YAlO3(100)/tetragonal HfO2(100) heterointerface; r2SCAN+rVV10 with HSE06 band edges; valence offset (film less substrate): -1.32 eV; conduction offset (film less substrate): -0.272 eV
AlAs(110)/W interface; r2SCAN meta-GGA; interface energy: 2.01 J/m²
PdCoO2(0001) on top of Ti5Si3(0001); r2SCAN+rVV10; work of separation: 5.73 J/m²; shortest distance across: 2.38 Å; contact potential: 1.29 eV
PtCoO2(11-20) on top of MgSb2O6(100); r2SCAN+rVV10; shortest distance across: 1.78 Å; interface dipole: -2.30 eV
Ta2AlC(0001) contact on AlN(0001)B, fit 2; r2SCAN+rVV10 with HSE06 band edges (remark: this method failed a lab check: a barrier's change between two metals on one substrate); electron barrier: 2.86 eV; hole barrier: 2.79 eV
monolayer InSe on CuZn(110); r2SCAN+rVV10 with HSE06 band edges (remark: this method failed a lab check: a barrier's change between two contacts, against spectra); electron barrier: 0.252 eV; hole barrier: 2.16 eV
Mo(110) on In2O3(0001) (corundum structure); r2SCAN+rVV10 (remark: this method failed a lab check: a work of adhesion's change between two substrates); work of separation: 1.89 J/m²; work of adhesion (at most twice the metal's surface energy): 1.89 J/m²; contact angle: 116 degrees
amorphous ZrO2/SbTa interface; r2SCAN meta-GGA (remark: a learned potential made the glass; this method failed a lab check: effective work function on HfO₂); effective work function: 4.50 eV
Fddd TiSi2(010) on P4/nmm PrOBr(001); r2SCAN+rVV10; shortest distance across: 2.99 Å; interface dipole: 0.663 eV
AlScO3 in P6_3/mmc, hexagonal; a fit to the RPA's screening (on r2SCAN's bands); inverse range of the screening: 1.46 Å⁻¹
YB12(110) on top of PbS(110); r2SCAN+rVV10 (remark: this method failed a lab check: work of separation); work of separation: 1.55 J/m²
Zn2SnO4(001) [spinel (100)]/monoclinic Ga2O3(100) heterointerface; r2SCAN+rVV10 with HSE06 band edges; valence offset (film less substrate): 1.05 eV; conduction offset (film less substrate): -0.298 eV
amorphous HfO2/Ru interface; r2SCAN with HSE06 band edges (remark: a learned potential made the glass; doubtful); hole barrier: 3.40 eV
amorphous La0.9Y0.1O1.09N0.27 deposited on 4H-SiC; r2SCAN meta-GGA (remark: a learned potential made the glass); insulator density: 5.74 g/cm³; insulator's optical permittivity: 4.67
Ti(10-11) on top of perovskite CaSnO3(010); r2SCAN+rVV10 (remark: this method failed a lab check: work of separation); work of separation: 5.67 J/m²
rhombohedral Ga2O3(0001)/InP(111)A heterointerface, fit 2; r2SCAN+rVV10 with HSE06 band edges; valence offset (film less substrate): -4.11 eV; conduction offset (film less substrate): -0.862 eV
Au(110) contact on Y2Ti2O7(110); r2SCAN+rVV10 with HSE06 band edges (remark: this method failed a lab check: a barrier's change between two metals on one substrate); electron barrier: 1.47 eV; hole barrier: 3.03 eV
beta-SiC; r2SCAN meta-GGA; shear modulus: 203 GPa; Young's modulus: 470 GPa; vs expt.: shear modulus 192 GPa (zinc blende (3C, beta), quoted earlier experiment), Young's modulus 414 GPa (polycrystal, chemically vapor-deposited)
Pm-3m HoHg(100) on Fm-3m MgO(100); r2SCAN+rVV10; shortest distance across: 2.37 Å; interface dipole: 2.12 eV
Nb2CoB2 in P4/mbm, partner: Cu(001), face: (0 0 1); r2SCAN meta-GGA; work of adhesion to Cu(001) by r2SCAN: 3.85 J/m²
V2AlC(0001) contact on hexagonal Si3N4(0001); r2SCAN+rVV10 with HSE06 band edges (remark: this method failed a lab check: a barrier's change between two metals on one substrate); electron barrier: 3.61 eV; hole barrier: 2.18 eV
P63/mmc Na3As(0001) on Pm-3m SrZrO3(100); r2SCAN+rVV10 with HSE06 band edges; valence offset (film less substrate): 2.65 eV; conduction offset (film less substrate): -1.48 eV
Sn2InON3 in R-3m, rhombohedral; HSE06 hybrid DFT; computed band gap: 1.4 eV
F-43m CuBr(110) on Pnma SrGd2O4(001); r2SCAN+rVV10 with HSE06 band edges (remark: 4f levels left out); valence offset (film less substrate): 1.71 eV; conduction offset (film less substrate): -1.19 eV